Simulation summary

BiLa6PSe4 [C2/m] | DFT (r2SCAN) | density 6.461 g/cm³ | mean distance to the nearest neighbour 3.054 Å | lattice constant a 22.62 Å | lattice constant b 4.373 Å | lattice constant c 7.656 Å | β of the conventional cell 109.5 °
SnZnZrAg [Pmmm] | DFT (r2SCAN) | density 8.339 g/cm³ | mean distance to the nearest neighbour 2.950 Å | lattice constant a 4.119 Å | lattice constant b 4.224 Å | lattice constant c 4.384 Å | mean distance from the Ag site to its 12 nearest neighbours 3.001 Å
rucklidgeite (Bi2PbTe4) | r2SCAN+rVV10 | density 7.745 g/cm³ | mean distance to the nearest neighbour 3.131 Å | lattice constant a 4.442 Å | lattice constant c 42.75 Å | mean distance from the Bi site to its 6 nearest neighbours 3.165 Å; vs measured: density 7.93 g/cm³ (trigonal, X-ray density), a = 4.438, c = 41.775 Å (powder X-ray diffraction)
lead disulfide [P4_2/mnm] | DFT (r2SCAN) | density 5.626 g/cm³ | mean distance to the nearest neighbour 2.628 Å | lattice constant a 6.381 Å | lattice constant c 3.933 Å | mean distance from the S site to its 3 nearest neighbours 2.675 Å
Al5Mo [Amm2] | DFT (r2SCAN) | density 4.146 g/cm³ | mean distance to the nearest neighbour 2.739 Å | lattice constant a 4.606 Å | lattice constant b 2.805 Å | lattice constant c 14.32 Å | mean distance from the Mo site to its 12 nearest neighbours 2.781 Å; vs measured: Al5Mo (phase not stated): density 3.981 g/cm³ (X-ray)
ordered Ba0.5Ca0.5Se [R-3m] | DFT (r2SCAN) | density 4.461 g/cm³ | mean distance to the nearest neighbour 3.097 Å | lattice constant a 4.444 Å | lattice constant c 21.90 Å | mean distance from the Se site to its 6 nearest neighbours 3.152 Å
CuCN [P6mm] | HSE06+D3 | density 2.753 g/cm³ | mean distance to the nearest neighbour 1.378 Å | lattice constant a 3.602 Å | lattice constant c 4.808 Å | mean distance from the Cu site to its 2 nearest neighbours 1.825 Å; vs measured: CuCN (phase not stated): density 2.9 g/cm³ (given as specific gravity)
CuAgV4C2 [P-6m2] | DFT (r2SCAN) | density 6.963 g/cm³ | mean distance to the nearest neighbour 2.186 Å | lattice constant a 2.885 Å | lattice constant c 13.20 Å | mean distance from the Ag site to its 12 nearest neighbours 2.878 Å
hafnium(IV) selenide [P6_3mc] | r2SCAN+rVV10 | density 7.282 g/cm³ | mean distance to the nearest neighbour 2.669 Å | lattice constant a 3.754 Å | lattice constant c 12.57 Å | mean distance from the Se site to its 3 nearest neighbours 2.669 Å; vs measured: HfSe2 (P-3m1): density 7.46 g/cm³
TaZrSi [P-62m] | DFT (r2SCAN) | density 9.282 g/cm³ | mean distance to the nearest neighbour 2.689 Å | lattice constant a 7.041 Å | lattice constant c 3.753 Å | mean distance from the Ta site to its 4 nearest neighbours 2.631 Å
ZnPt2In [Cmcm] | DFT (r2SCAN) | density 14.81 g/cm³ | mean distance to the nearest neighbour 2.728 Å | lattice constant a 5.749 Å | lattice constant b 9.599 Å | lattice constant c 4.636 Å | mean distance from the Zn site to its 12 nearest neighbours 2.838 Å
Ti4AuSiC2 [P-6m2] | DFT (r2SCAN) | density 6.846 g/cm³ | mean distance to the nearest neighbour 2.277 Å | lattice constant a 3.055 Å | lattice constant c 13.22 Å | mean distance from the Ti site to its 3 nearest neighbours 2.115 Å
Sc2BiLaO6 [Imm2] | DFT (r2SCAN) | density 6.677 g/cm³ | mean distance to the nearest neighbour 2.128 Å | lattice constant a 5.695 Å | lattice constant b 8.069 Å | lattice constant c 5.778 Å | mean distance from the Sc site to its 6 nearest neighbours 2.099 Å
V3Ti2CN4 [P-6m2] | DFT (PBEsol) | density 5.864 g/cm³ | mean distance to the nearest neighbour 2.066 Å | lattice constant a 2.793 Å | lattice constant c 13.27 Å | mean distance from the V site to its 6 nearest neighbours 2.060 Å
strontium tin oxide [R-3c] | DFT (PBEsol) | density 6.380 g/cm³ | mean distance to the nearest neighbour 2.145 Å | lattice constant a 5.754 Å | lattice constant c 13.85 Å | mean distance from the Sn site to its 6 nearest neighbours 2.060 Å; vs measured: SrSnO3 (perovskite, Pnma): density 6.434 g/cm³ (from unit-cell volume)
ScVO4 [C2/m] | DFT (r2SCAN) | density 3.490 g/cm³ | mean distance to the nearest neighbour 1.817 Å | lattice constant a 12.41 Å | lattice constant b 3.727 Å | lattice constant c 6.850 Å | β of the conventional cell 106.2 °; vs measured: ScVO4 (I41/amd): density 3600 kg/m³
WS2O [P6/mmm] | DFT (r2SCAN) | density 4.831 g/cm³ | mean distance to the nearest neighbour 2.120 Å | lattice constant a 9.131 Å | lattice constant c 3.770 Å | mean distance from O to its 2 nearest neighbours 1.885 Å | mean distance from S to its 2 nearest neighbours 2.356 Å
ordered Hf0.75Ti0.25TaGe [I4mm] | DFT (r2SCAN) | density 12.32 g/cm³ | mean distance to the nearest neighbour 2.722 Å | lattice constant a 5.400 Å | lattice constant c 14.77 Å | mean distance from Hf to its 5 nearest neighbours 2.777 Å | mean distance from Ti to its 5 nearest neighbours 2.772 Å
LaSb2O4I [P4/mmm] | DFT (r2SCAN) | density 6.440 g/cm³ | mean distance to the nearest neighbour 2.404 Å | lattice constant a 3.910 Å | lattice constant c 9.669 Å | mean distance from the Sb site to its 4 nearest neighbours 2.190 Å
Hf3ZrO8 [P-43m] | DFT (r2SCAN) | density 9.509 g/cm³ | mean distance to the nearest neighbour 2.092 Å | lattice constant a 5.089 Å | mean distance from the Zr site to its 4 nearest neighbours 2.030 Å
ordered Ga0.2In0.8As0.6P0.4 [R3m] | DFT (r2SCAN) | density 5.157 g/cm³ | mean distance to the nearest neighbour 2.547 Å | lattice constant a 4.199 Å | lattice constant c 51.61 Å | mean distance from the P site to its 4 nearest neighbours 2.546 Å
Cs2Te5 [C2/m] | DFT (r2SCAN) | density 4.907 g/cm³ | mean distance to the nearest neighbour 3.139 Å | lattice constant a 12.30 Å | lattice constant b 9.583 Å | lattice constant c 5.851 Å | β of the conventional cell 117.5 °
SnSrCs2Cl6 [Fm-3m] | hybrid DFT (HSE06) | density 3.130 g/cm³ | mean distance to the nearest neighbour 3.056 Å | lattice constant a 11.33 Å | mean distance from the Sr site to its 6 nearest neighbours 2.850 Å
Zn2Sn2SSe2Te [Pmm2] | DFT (r2SCAN) | density 6.045 g/cm³ | mean distance to the nearest neighbour 2.788 Å | lattice constant a 3.998 Å | lattice constant b 5.899 Å | lattice constant c 7.988 Å | mean distance from the Zn site to its 6 nearest neighbours 2.868 Å
iridium monoboride [Cmcm] | DFT (r2SCAN) | density 16.32 g/cm³ | mean distance to the nearest neighbour 2.062 Å | lattice constant a 3.227 Å | lattice constant b 7.215 Å | lattice constant c 3.548 Å | mean distance from the Ir site to its 7 nearest neighbours 2.335 Å
Bi2S2Se [R3m] | r2SCAN+D3(BJ) | density 6.904 g/cm³ | mean distance to the nearest neighbour 2.820 Å | lattice constant a 4.054 Å | lattice constant c 28.45 Å | mean distance from the Bi site to its 6 nearest neighbours 2.881 Å
ordered CSi0.25Ge0.75 [R3m] | DFT (r2SCAN) | density 4.693 g/cm³ | mean distance to the nearest neighbour 1.798 Å | lattice constant a 2.986 Å | lattice constant c 40.42 Å | mean distance from the C site to its 4 nearest neighbours 1.819 Å
Sr2PdPtSn6 [Amm2] | DFT (r2SCAN) | density 7.505 g/cm³ | mean distance to the nearest neighbour 2.824 Å | lattice constant a 6.872 Å | lattice constant b 6.845 Å | lattice constant c 11.19 Å | mean distance from Pd to its 5 nearest neighbours 2.664 Å
Pb2Co2ZrLa [P-3m1] | DFT (r2SCAN) | density 9.658 g/cm³ | mean distance to the nearest neighbour 2.762 Å | lattice constant a 4.403 Å | lattice constant c 7.807 Å | mean distance from the Pb site to its 4 nearest neighbours 2.724 Å
LiYAuIn [F-43m] | DFT (r2SCAN) | density 8.525 g/cm³ | mean distance to the nearest neighbour 2.954 Å | lattice constant a 6.823 Å | mean distance from the In site to its 8 nearest neighbours 2.954 Å
Hg3SeTe2 [Imm2] | DFT (r2SCAN) | density 7.747 g/cm³ | mean distance to the nearest neighbour 2.737 Å | lattice constant a 4.565 Å | lattice constant b 13.69 Å | lattice constant c 6.420 Å | mean distance from the Hg site to its 4 nearest neighbours 2.792 Å
CdTi4 [Fmmm] | DFT (r2SCAN) | density 5.662 g/cm³ | mean distance to the nearest neighbour 2.861 Å | mean distance from Cd to its 12 nearest neighbours 3.023 Å